{"compound": "rock-salt BaSe", "space_group": "Fm-3m", "lab value": "band gap 3.42 eV (NaCl structure, 2 K, indirect, X-Gamma)", "method": "LDA", "calculated VBM–CBM gap [eV]": 1.71}
{"compound": "calcium subnitride (Ca2N)", "space_group": "R-3m", "system": "+0.75% biaxial strain in the (0001) plane", "method": "revPBE", "calculated VBM–CBM gap [eV]": 0.00}
{"compound": "L12 yttrium trialuminide", "method": "r²SCAN", "calculated VBM–CBM gap [eV]": 0.00}
{"compound": "YScIn2N4", "space_group": "P4mm", "method": "HSEsol", "calculated VBM–CBM gap [eV]": 1.57}
{"compound": "Ta2HfC3", "space_group": "I4/mmm", "method": "r²SCAN", "calculated VBM–CBM gap [eV]": 0.00}
{"compound": "Zn4TeSe3", "space_group": "P-43m", "method": "GGA-PBEsol", "calculated VBM–CBM gap [eV]": 0.99}
{"compound": "zinc-blende BP", "space_group": "F-43m", "system": "at 8 GPa", "lab value": "BP (F-43m) at ambient pressure: band gap 2.0 eV (300 K)", "method": "GW (G₀W₀@PBE)", "calculated VBM–CBM gap [eV]": 1.89}
{"compound": "wurtzite AlN", "space_group": "P63mc", "lab value": "band gap 6.02 eV (298 K, direct)", "method": "HSE06", "calculated VBM–CBM gap [eV]": 5.54}
{"compound": "AlH3", "space_group": "R-3c", "system": "+1.5% biaxial strain in the (0001) plane", "lab value": "unstrained AlH3 (R-3c): optical gap 3.72 eV (powder, UV-vis diffuse reflectance absorption edge)", "method": "GGA-PBE", "calculated VBM–CBM gap [eV]": 2.00}
{"compound": "bct indium metal", "system": "+0.5% biaxial strain in the (001) plane", "lab value": "unstrained In (I4/mmm): band gap 0 eV (a metal, no gap)", "method": "LDA", "calculated VBM–CBM gap [eV]": 0.00}
{"compound": "NaZn3", "space_group": "Pm-3m", "method": "GGA-PBEsol", "calculated VBM–CBM gap [eV]": 0.00}
{"compound": "germanium carbide (GeC)", "space_group": "R-3m", "system": "-1.2% uniaxial strain along [0001]", "method": "GLLB-SC", "calculated VBM–CBM gap [eV]": 0.97}
{"compound": "WMoSi", "space_group": "R3m", "method": "PW91", "calculated VBM–CBM gap [eV]": 0.00}
{"compound": "half-Heusler HfPtGe", "space_group": "F-43m", "system": "+2.4% uniaxial strain along [001], other dimensions held", "method": "GGA-PBEsol", "calculated VBM–CBM gap [eV]": 1.01}
{"compound": "geikielite (magnesium titanium trioxide)", "space_group": "R-3", "lab value": "band gap 3.7 eV (geikielite)", "method": "r²SCAN0", "calculated VBM–CBM gap [eV]": 6.40}
{"compound": "VNb", "space_group": "Pm-3m", "method": "GGA-PBE", "calculated VBM–CBM gap [eV]": 0.00}
{"compound": "SrAlGeH", "space_group": "P3m1", "method": "PBE0@PBE", "calculated VBM–CBM gap [eV]": 1.70}
{"compound": "rock salt calcium monosulfide", "space_group": "Fm-3m", "lab value": "band gap 4.41 eV", "method": "HSE06@PBE", "calculated VBM–CBM gap [eV]": 3.49}
{"compound": "B1 zirconium(IV) carbide", "method": "revPBE", "calculated VBM–CBM gap [eV]": 0.00}
{"compound": "NaCl-type barium monosulfide", "system": "+2% biaxial strain in the (001) plane", "lab value": "unstrained BaS (rock salt, Fm-3m): band gap 3.8 eV (indirect)", "method": "GGA-PBEsol", "calculated VBM–CBM gap [eV]": 1.97}
{"compound": "B3N2P", "space_group": "I-4m2", "system": "-2% biaxial strain in the (100) plane", "method": "optB88-vdW", "calculated VBM–CBM gap [eV]": 1.33}
{"compound": "MgGeS3", "space_group": "R-3", "method": "HSE06@PBE", "calculated VBM–CBM gap [eV]": 1.71}
{"compound": "TiCd", "space_group": "P4/nmm", "system": "+3% biaxial strain in the (001) plane", "method": "rev-vdW-DF2", "calculated VBM–CBM gap [eV]": 0.00}
{"compound": "GaAlBP3", "space_group": "P3m1", "method": "HSE06@PBE", "calculated VBM–CBM gap [eV]": 1.61}